DFT results

Formula  Symmetry  Case  Functional  Remark  Result  experimental value
L12 CrPd3  Pm-3m  +0.8% (001) biaxial strain  DFT (r2SCAN)  -  theoretical density 10.39 g/cm3; average nearest-neighbor distance ⟨d_NN⟩ 2.750 Å; shortest center-to-vertex distance in the Cr coordination polyhedron 2.750 Å; longest Cr bond length in the first coordination shell 2.776 Å; lattice strain perpendicular to the (001) planes -1.116 %  -
In4 Nb1 Rh6 Ti1  Cmmm  -  DFT (PBEsol)  -  formation energy from the elements -0.49 eV per atom  -
La2Li3AlGe4  P-4m2  -  hybrid DFT (HSE06)  doubtful: it includes the strain energy of another functional's geometry  formation energy from the elements -0.69 eV per atom  -
bcc Ag  -  pressure: 5 GPa  EAM (force field)  -  V/N 16.4 A^3/atom  Ag (Fm-3m) at ambient pressure: volume 17.06 Å³/atom (diffraction)
O1 S1 Y1  C2/m  Cm chemical order, 54% hetero-pairs  DFT (LDA)  doubtful: it includes the strain energy of another functional's geometry  energy per atom referenced to the Cm-ordered phase with 82% unlike pairs 259.6 meV per atom  -
Zr6CrSb2  P-62m  -1% uniaxial strain along [1-100]  DFT (r2SCAN)  -  density of states within about 0.2 eV of the Fermi energy 0.833 states/eV per atom; energy relative to the unstrained structure 0.445 meV per atom; uniaxial normal stress (compression negative) -0.760 GPa  -
Ca1 Nb1 O6 V1  P1  -  DFT (r2SCAN)  -  V/N 13.0 A^3/atom  -
In5 Te6  C2/m  -  r2SCAN+rVV10+SOC  -  density of states within about 0.4 eV of the Fermi energy 0.290 states/eV per atom  -